Crystal & Space group & Functional & Volume [Å³/atom] & measured \\
\hline
Hg6Cs2S7 & #102 & DFT-r2SCAN & 28 & volume = 27.62 Å³/atom (215 K, diffraction) \\
tetragonal cerium dicarbide & #139 & PET-OMat (a learned potential that was trained on PBE), at its own relaxed structure and not DFT's & 15 & volume = 16.21 Å³/atom (diffraction) \\
monoclinic chromium monosulfide & - & BEEF-vdW & 16 & CrS (P63/mmc): volume = 14.81 Å³/atom (diffraction) \\
SmAlO3 (samarium orthoaluminate) & #62 & MS2 & 10 & volume = 10.46 Å³/atom (diffraction) \\
CsSc(SeO3)2 & Pnma & rVV10 & 17 & volume = 17.12 Å³/atom (298 K, diffraction) \\
fluorite-type mercury(II) fluoride & - & BEEF-vdW & 15 & volume = 14.17 Å³/atom (diffraction) \\
K4Si23 & #223 & PBE+D3 & 20 & volume = 20.24 Å³/atom (diffraction) \\
alpha-manganese sulphate & - & MS2 & 12 & volume = 12.09 Å³/atom (diffraction) \\
InCl3 (indium trichloride) & #12 & r2SCANh & 28 & - \\
SrGe2 & P-3m1 & optB88-vdW & 26 & volume = 25.11 Å³/atom (diffraction) \\
ZnLi2Ge & #216 & DFT-PBE & 15 & volume = 14.28 Å³/atom (diffraction) \\
SnCs2P2Se6 & #14 & vdW-DF2 & 37 & volume = 32.97 Å³/atom (293 K, diffraction) \\